DFT results

tetragonal ordered In0.625Ga0.375Te in I4/mmm, neutral In monovacancy (V_In) (site 1 of 2), supercell size: 32 atoms by HISS => density of electronic states g(E) within roughly 0.4 eV on either side of the Fermi level 0.322 states/eV per atom
monoclinic Ni5 Ta2 in C2/c, neutral Ni monovacancy (V_Ni) (11-fold site), supercell size: 28 atoms by DFT-r2SCAN => average displacement of first-nearest-neighbor atoms away from the defect site -0.035 Å, maximum host-atom displacement 0.134 Å
Hg5Zn3Te8 in P1, I substituting for Te (site 2 of 8), 1 in 16 by DFT (LDA) => computed energy gap between occupied and unoccupied states 0.000 eV
CaCuAs in P31m, Ni substituting for Cu, 1 in 9 by PET-OMat-S (machine-learned potential) => substitution energy 0.14 eV
rutile SnO2, substitutional Au impurity at the Sn site (Au_Sn), 12.5% Au-doped by DFT-r2SCAN (remark: doubtful) => net spin magnetisation per cell 0.500 μ_B, maximum atom-resolved spin moment 0.210 μ_B
trigonal As1 Ga6 P5 in P31m, (10-10)-oriented surface, 17.4-Å-thick slab by DFT-HSE06 => surface energy σ 0.75 J m-2
monoclinic Mo3 W4 in C2/m, neutral W monovacancy (V_W) (site 2 of 2), in the molybdenum-rich limit, using a cell of 28 atoms by DFT-PBEsol => defect formation energy 3.45 eV
fergusonite YNbO4, substitutional Hf impurity at the Nb site (Hf_Nb), 1 in every 4 substituted by r²SCAN+rVV10 => net spin magnetisation per cell 1 μ_B, maximum atom-resolved spin moment 0.252 μ_B
monoclinic As2 In6 N3 P1 in Cm, substitutional O impurity at the N site (O_N) (site 2 of 3), 1 in every 9 substituted by r²SCAN+D3(BJ)-ATM (remark: doubtful: it includes the strain energy of another functional's geometry) => substitution energy -2.46 eV
CdSn3Te4 in P4/mmm, (110) surface, 6.2 Å film by DFT-HSE06 (remark: doubtful) => conduction band minimum below the vacuum level 3.94 eV
tetragonal Hf2 Sb1 in I4/mmm, substitutional Cd impurity at the Sb site (Cd_Sb), 1 in every 16 substituted by MACE-MPA-0 (machine-learned potential) => substitution energy 1.49 eV
Nb5Si3 in P63/mcm, Sc substituting for Nb (8-fold site), 1 in 20 by r²SCAN+rVV10 => substitution energy 0.39 eV
tetragonal Ag1 In2 Mn1 Te4 in I-42m by DFT (LDA) => density of electronic states g(E) within roughly 0.4 eV on either side of the Fermi level 0.348 states/eV per atom, spin polarisation of the electronic states near the Fermi level -50.45 %, maximum atom-resolved spin moment 3.919 μ_B
orthorhombic Al1 O1 Ti3 in Cmcm by SevenNet-l3i5 (machine-learned potential) => bulk modulus 136 GPa
gamma-CuTi-type TiAg, substitutional Mg impurity at the Ti site (Mg_Ti), 1 in every 16 substituted by DFT-r2SCAN => a-axis lattice constant 2.891 Å, length of lattice vector c 8.243 Å, mean distance between the dopant and its 12 nearest neighbours 2.890 Å, ΔV_atom/V_atom 0.537 %
LaSc3Al8 in Cm, Mg substituting for Sc (next to 12 Al, 3 La and 1 Sc), 1 in 9 by r²SCAN+SOC => density of electronic states g(E) within roughly 0.4 eV on either side of the Fermi level 0.524 states/eV per atom
Mn2Rh3Ge in Cmmm, (010) surface, 6.4 Å film by DFT-HSE06 => workfunction 4.55 eV
triclinic As1 Ta3 in P1, neutral C interstitial defect (C_i), in the arsenic-rich limit, using a cell of 32 atoms by rev-vdW-DF2 (remark: doubtful: it includes the strain energy of another functional's geometry) => defect formation energy 0.55 eV
YGeBi in Cmcm, (001) surface, 6.2 Å film by DFT-r2SCAN (remark: doubtful) => density of electronic states g(E) within roughly 0.2 eV on either side of the Fermi level 0.513 states/eV per atom
tetragonal Hg1 Te3 Zn2 in I-4m2, (100)-oriented surface, 8.8-Å-thick slab by MS1 (remark: doubtful: it includes the strain energy of another functional's geometry) => surface energy σ 0.22 J m-2
FeB4 in P63/mmc, (10-10) surface, 4.9 Å film by DFT-r2SCAN => computed band gap Eg 0.00 eV [expt.: bulk FeB4 (Pnnm): band gap 0 eV (a metal, no gap)]
tetragonal As1 Sc2 Se1 in P4/mmm, neutral As on the Sc site (As_Sc) (next to 4 As and 2 Se), relative to the pure elements, supercell of 32 atoms by WC (remark: doubtful: it includes the strain energy of another functional's geometry) => defect formation energy 4.57 eV
Ni1 Si2 Sr1, film with its surfaces parallel to the (11-20) planes, roughly 10 angstroms thick, using the ordered phase's crystallographic axes, outermost nickel atoms replaced by platinum by HSEsol (remark: doubtful) => density of electronic states g(E) within roughly 0.2 eV on either side of the Fermi level 0.296 states/eV per atom
scheelite-type SrMoO4 in I4_1/a, substitutional Ce impurity at the Mo site (Ce_Mo), 1 in every 4 substituted by DFT-r2SCAN (remark: doubtful: it includes the strain energy of another functional's geometry) => substitution energy 2.27 eV